Simulation summary

Formula  Space group  Case  Method  V/N [Å³/atom]  expt.
ZnTe  P6$_{4}$22  [0001] axis strained uniaxially by +0.75%  HSE06  26.2  unstrained ZnTe (F-43m): volume = 28.22 Å³/atom (diffraction)
LiS  P-1  -  r2SCAN  17.9  -